Task: estimate the PET-OMat-S (machine-learned potential) result for 4H-SiC (space group P6_3mc) ((0001) plane strained biaxially by +0.5%) (remark: without LO-TO splitting).
Answer: top zone-centre optical mode 896 cm-1
In the lab, unstrained SiC (3C (zinc blende), F-43m) shows a highest zone-centre phonon of 797.5 cm⁻¹ (292 K, FTIR reflectance).

Q: What does SevenNet-0 (machine-learned potential) give for ScZn2Ge (space group P4/mmm) (remark: without LO-TO splitting)?
A: The top zone-centre optical mode is 228 cm-1.

Task: estimate the DFT-PBE result for Ca2ZrPbO6 (space group P4/mmm) (remark: without LO-TO splitting).
Answer: top zone-centre optical mode 783 cm-1

Task: estimate the MEAM (force field) result for LiMg7 (space group P-6m2) (+1% biaxial strain in the (0001) plane) (remark: without LO-TO splitting).
Answer: top zone-centre optical mode 245 cm-1